First-principles data

compound & space group & case & functional & remark & result & experiment \\
\hline
BaTiPt & P4/nmm & gold atom occupying a platinum lattice site, 1 of 8 replaced & r2SCAN & - & unit cell dimension a 4.582 Å; unit-cell parameter c 7.577 Å; mean distance between the dopant and its 4 nearest neighbours 2.672 Å; relative change in volume per atom 0.108 % & - \\
CaTi4O8 & R-3m & - & r2SCAN & - & unit cell dimension a 5.892 Å; unit-cell parameter c 16.83 Å & - \\
Y4Rh3Au & P4/mmm & lutetium atom occupying an yttrium lattice site (13-fold site), 1 of 16 replaced & r2SCAN & - & unit cell dimension a 3.431 Å; unit-cell parameter c 14.03 Å; mean distance between the dopant and its 13 nearest neighbours 3.148 Å; relative change in volume per atom -0.428 % & - \\
PuCoAl & P-62m & indium atom occupying an aluminum lattice site, 16.7% In-doped & PBEsol & doubtful & unit cell dimension a 6.661 Å; unit-cell parameter c 3.950 Å; mean distance between the dopant and its 12 nearest neighbours 2.928 Å; relative change in volume per atom 2.604 % & - \\
V4Cr2Mn3 & P-3m1 & - & r2SCAN & - & unit cell dimension a 4.032 Å; unit-cell parameter c 7.490 Å; mass per unit volume 7.440 g/cc; average nearest-neighbor distance ⟨dNN⟩ 2.434 Å; separation of the closest pair of atoms 2.397 Å & - \\
Zr5TiN6 & C2/m & niobium atom occupying a zirconium lattice site (site 1 of 3), 1 of 15 replaced & r2SCAN & - & unit cell dimension a 5.542 Å; unit cell dimension b 9.595 Å; unit-cell parameter c 5.552 Å; mean distance between the dopant and its 6 nearest neighbours 2.292 Å; relative change in volume per atom -0.647 % & - \\
SnTe2 & P-3m1 & - & PBEsol & - & unit cell dimension a 4.275 Å; unit-cell parameter c 5.713 Å; mass per unit volume 6.867 g/cc; average nearest-neighbor distance ⟨dNN⟩ 3.028 Å; separation of the closest pair of atoms 3.028 Å & - \\
Hf4Nb2Al3C3 & C2/c & In substituting for Al (site 2 of 2), 1 in 6 & r2SCAN & - & unit cell dimension a 9.655 Å; unit cell dimension b 5.575 Å; unit-cell parameter c 14.60 Å; mean distance between the dopant and its 12 nearest neighbours 3.116 Å; relative change in volume per atom 1.215 % & - \\
MoP & P63/mmc & (0001) biaxial strain, ε∥ = +1% & PBEsol & - & unit cell dimension a 3.225 Å; unit-cell parameter c 6.362 Å & - \\
HfMoCN & P31m & chromium atom occupying a molybdenum lattice site (6-fold site), 16.7% Cr-doped & r2SCAN & - & unit cell dimension a 5.265 Å; unit-cell parameter c 5.871 Å; mean distance between the dopant and its 6 nearest neighbours 2.082 Å; relative change in volume per atom -1.472 % & - \\
InGa6P7 & P1 & Zn substituting for Ga (site 2 of 3), 1 in 12 & r2SCAN & - & unit cell dimension a 5.494 Å; unit cell dimension b 6.757 Å; unit-cell parameter c 8.716 Å; mean distance between the dopant and its 4 nearest neighbours 2.354 Å; relative change in volume per atom -0.267 % & - \\
Cu5Al4 & I4/mmm & - & r2SCAN & - & unit cell dimension a 7.865 Å; unit-cell parameter c 3.746 Å; mass per unit volume 6.101 g/cc; average nearest-neighbor distance ⟨dNN⟩ 2.540 Å; average bond length from Cu to its 12 closest atoms 2.610 Å & - \\
Ta2NbAl9 & I4/mmm & Pb substituting for Al (site 4 of 4), 1 in 36 & r2SCAN & - & unit cell dimension a 3.856 Å; unit-cell parameter c 25.68 Å; mean distance between the dopant and its 12 nearest neighbours 2.906 Å; relative change in volume per atom 1.450 % & - \\
AlB2-type ScB2 & - & antimony atom occupying a scandium lattice site, 1 of 8 replaced & r2SCAN & - & unit cell dimension a 3.129 Å; unit-cell parameter c 3.602 Å; mean distance between the dopant and its 12 nearest neighbours 2.622 Å; relative change in volume per atom 1.288 % & - \\
Hf2Ti2BiSb & I4mm & gallium atom occupying an antimony lattice site, 1 of 5 replaced & r2SCAN & - & unit cell dimension a 3.965 Å; unit-cell parameter c 15.67 Å; mean distance between the dopant and its 9 nearest neighbours 2.768 Å; relative change in volume per atom -0.976 % & - \\
ScAlGe & Cmcm & - & r2SCAN & - & unit cell dimension a 3.918 Å; unit cell dimension b 9.934 Å; unit-cell parameter c 5.513 Å; mass per unit volume 4.475 g/cc; average nearest-neighbor distance ⟨dNN⟩ 2.693 Å; separation of the closest pair of atoms 2.654 Å & a = 3.934, b = 9.928, c = 5.519 Å (cell quoted from ICSD entry 608009, on the paper's own axes) \\
Mn2AlB2 MAB phase & - & - & r2SCAN & - & unit cell dimension a 2.867 Å; unit cell dimension b 11.05 Å; unit-cell parameter c 2.813 Å & a = 2.921, b = 11.071, c = 2.897 Å (single crystal, 296 K, single-crystal X-ray diffraction, on the paper's own axes) \\
Ti4Cu3Al & P4mm & - & r2SCAN & - & unit cell dimension a 2.998 Å; unit-cell parameter c 13.09 Å & - \\
BaLaZr2N5 & P4/mmm & - & r2SCAN & - & unit cell dimension a 4.161 Å; unit-cell parameter c 8.495 Å; mass per unit volume 5.969 g/cc; average nearest-neighbor distance ⟨dNN⟩ 2.264 Å; average bond length from Zr to its 5 closest atoms 2.136 Å & - \\
Sr2Ir4GeSb3 & P-4m2 & - & r2SCAN & - & unit cell dimension a 4.442 Å; unit-cell parameter c 10.74 Å & - \\
Cr4SbSe8 & R-3m & tellurium atom occupying a selenium lattice site (3-fold site), 1 of 16 replaced & PBEsol & - & unit cell dimension a 7.171 Å; unit-cell parameter c 19.73 Å; mean distance between the dopant and its 3 nearest neighbours 2.720 Å; relative change in volume per atom 0.431 % & - \\
Hg2STe & I-42d & selenium atom occupying a sulfur lattice site, 1 of 8 replaced & r2SCAN & - & unit cell dimension a 6.276 Å; unit-cell parameter c 12.47 Å; mean distance between the dopant and its 4 nearest neighbours 2.683 Å; relative change in volume per atom 0.810 % & - \\
Hf2MnB2 & P4/mbm & molybdenum atom occupying a manganese lattice site, 1 of 6 replaced & r2SCAN & - & unit cell dimension a 6.112 Å; unit-cell parameter c 3.341 Å; mean distance between the dopant and its 12 nearest neighbours 2.708 Å; relative change in volume per atom 1.497 % & - \\
Nb2CuZn3 & P63/mmc & - & r2SCAN & - & unit cell dimension a 5.032 Å; unit-cell parameter c 7.901 Å & - \\
ScInAlN3 & P2/m & lead atom occupying an aluminum lattice site, 1 of 4 replaced & r2SCAN & - & unit cell dimension a 5.537 Å; unit cell dimension b 3.229 Å; unit-cell parameter c 7.799 Å; mean distance between the dopant and its 6 nearest neighbours 2.403 Å; relative change in volume per atom 7.095 % & - \\
Sc4Pd3In & R-3m & - & r2SCAN & - & unit cell dimension a 4.761 Å; unit-cell parameter c 23.30 Å & - \\
Ta2Mo2Se5Te3 & P3m1 & bismuth atom occupying a tellurium lattice site (site 1 of 3), 1 of 9 replaced & r2SCAN+rVV10 & - & unit cell dimension a 3.437 Å; unit-cell parameter c 27.22 Å; mean distance between the dopant and its 3 nearest neighbours 3.025 Å; relative change in volume per atom -0.489 % & - \\
Rb2BaO2 & C2/m & F substituting for O, 1 in 14 & PBEsol & - & unit cell dimension a 6.870 Å; unit cell dimension b 3.965 Å; unit-cell parameter c 11.62 Å; mean distance between the dopant and its 6 nearest neighbours 2.828 Å; relative change in volume per atom 12.41 % & - \\
CsGaBr4 & Pnma & - & PBEsol & - & unit cell dimension a 12.15 Å; unit cell dimension b 7.400 Å; unit-cell parameter c 10.07 Å & - \\
Al6Ge5 & R-3c & silicon atom occupying an aluminum lattice site, 1 of 24 replaced & r2SCAN & - & unit cell dimension a 11.46 Å; unit-cell parameter c 11.65 Å; mean distance between the dopant and its 5 nearest neighbours 2.546 Å; relative change in volume per atom -0.120 % & - \\
Rb2NaRhF6 & Fm-3m & - & HSE06 & - & unit cell dimension a 8.547 Å; mass per unit volume 4.370 g/cc; average nearest-neighbor distance ⟨dNN⟩ 2.220 Å; separation of the closest pair of atoms 1.979 Å & a = 8.492 Å (diffraction), density = 4.42 g/cm³ (elpasolite, powder) \\
Ge2SeTe & - & sheet & PBEsol & - & unit cell dimension a 4.052 Å; unit cell dimension b 4.184 Å; thickness d from the bottommost to the topmost atom 2.842 Å & - \\